First-principles data

formula & space group & system & theory & remark & average volume per atom [Å³ per atom] & expt. \\
\hline
InGa$_{4}$P$_{3}$Sb$_{2}$ & R3m, #160 & - & PET-OMAD-S+D3(BJ) (machine-learned potential) & - & 23.6 & - \\
TiRhCu$_{2}$ & I4/mmm, #139 & - & SCAN+rVV10 & - & 12.8 & - \\
Sc$_{2}$O$_{2}$S & Immm, #71 & - & PBEsol & - & 15.4 & Sc2O2S (P63/mmc): volume 13.43 Å³/atom (diffraction) \\
Mg$_{3}$HgTe$_{4}$ & P$\bar{4}$3m, #215 & - & WC & - & 33.8 & - \\
Sn$_{6}$TeSe$_{3}$ & Amm2, #38 & - & rVV10 & - & 31.0 & - \\
Mg2TiGa & P4/mmm & - & MACE-MPA-0 (machine-learned potential) & - & 18.0 & - \\
RbKTl$_{2}$Au$_{4}$Te$_{4}$ & C2/m, #12 & - & PBEsol & - & 30.2 & - \\
Rh$_{3}$Au & Pm$\bar{3}$m, #221 & - & PBEsol & - & 14.4 & - \\
Ag$_{2}$BiAsO$_{6}$ & C2, #5 & +1.2% [100] uniaxial strain & HSE06 & - & 13.9 & - \\
SrAlGaS$_{4}$ & I222, #23 & - & r2SCAN & - & 23.7 & - \\
CaBi$_{2}$O$_{6}$ & P$\bar{3}$1m, #162 & (0001) biaxial strain, ε = +0.5% & BLYP+D3(BJ) & doubtful: it relaxed to a cell whose proportions differ from the given one's by over 8% & 15.4 & - \\
ZrCuSiAs-type LaZnAsO & P4/nmm, #129 & - & r2SCAN+rVV10 & - & 18.7 & - \\